Simulation summary

crystal	space group	case	method	result
NaAgMgSiO₄	Pc, no. 7	-	a hybrid's calculation of manganese's light (HSE06 ΔSCF on r²SCAN+U's structure, scaled to measurement)	luminescence energy of divalent manganese 2.33 eV
Cu3O2(O2)	P-1	-	r²SCAN+U+rVV10	average volume per atom 10.6 Å^3/atom
CoNi₈Cu₆	P3̄m1, no. 164	-	r2SCAN	formation enthalpy 0.01 eV/atom
Te₂S	C2, no. 5	-	HSE06	theoretical band gap Eg 1.21 eV
Co₂NbGe	Fm3̄m, no. 225	elements: metals	r2SCAN	formation energy of the most stable exchange antisite pair 0.62 eV
ZrMnAl	Imma, no. 74	(110) face	r2SCAN	E_surf 1.91 J m-2
insoluble anhydrite (CaSO₄)	-	(001) face	r2SCAN	E_surf 0.43 J m-2
GdCuMg2(BF4)8	P-1	-	r²SCAN+rVV10	formation enthalpy -3.20 eV/atom